First-principles data

formula & space group & case & lab value & method & volume [Å³ per atom] \\
\hline
ZrSi & #63 & ISPIN = 1 & ZrSi (Pnma): volume 17.41 Å³/atom (diffraction) & r2SCAN & 18 \\